First-principles data

At the HSE06 level, Cs2GeClBr3 in No. 71 (-3% biaxial strain in the (001) plane, other dimensions held) shows a mean distance to the closest neighbouring atom of 2.973 Å, a shortest Cl–neighbor distance in the first coordination shell of 2.587 Å and a distance from chlorine to the furthest atom in its first coordination sphere of 2.587 Å. At the PET-OMat-S (machine-learned potential) level, Ni8N in No. 136 shows a lowest zone-center optical phonon frequency (negative if imaginary) of -40.20 cm⁻¹. According to AM05, Hg2SiTe4 in No. 121 has a bulk modulus of 26 GPa. According to r2SCAN, Fe6NO in No. 148 (remark: doubtful) has a volume per atom of 10.9 Å^3/atom. At the r²SCAN+D3(BJ) level, C6H8N2O2 in No. 14 (at 4 GPa) (remark: without LO-TO splitting) shows a highest-frequency Γ mode without LO–TO splitting of 3212 cm⁻¹. According to PBEsol, InNd2NO3 in No. 107 (remark: doubtful: the gap is so narrow that the bands may be crossed or inverted) has a calculated energy gap of 0.12 eV. At the PET-OMat-S (machine-learned potential) level, CuCo5 in No. 10 shows a G_H of 82.62 GPa, an isotropic Young's modulus in the Voigt–Reuss–Hill (VRH) scheme of 215.0 GPa, a Poisson's ratio (Hill) of 0.301, a longitudinal sound velocity v_l (polycrystalline) of 5.678 km/s, an isotropic aggregate V_S of 3.029 km/s and a θ_D from the mean sound velocity of 452.9 K. According to PBEsol, Rb2Pt3S4 in Fmmm has a directional harmonic mean hole mass ⟨1/m_h*⟩⁻¹ of 0.999 m_e. At the rev-vdW-DF2 level, S in No. 2 (at 0.5 GPa) shows a volume per atom of 24.9 Å^3/atom. Measurements on S (Fddd) at ambient pressure find a volume of 26.15 Å³/atom (293 K, diffraction). According to PBEsol, Zn4Rh8CdMgSi2 in No. 139 has a volume per atom of 13.4 Å^3/atom. According to PBEsol, Ni5Ir in No. 189 (at 16 GPa) has a magnetic moment of 0.59 Bohr magnetons per atom. According to r2SCAN, PtCoTi6 in No. 139 (-1% biaxial strain in the (001) plane) (remark: doubtful: the average over energy may be far from the value at the Fermi level itself, and can even change the other way) has a DOS near E_F (about ±0.2 eV) of 1.136 states/eV per atom.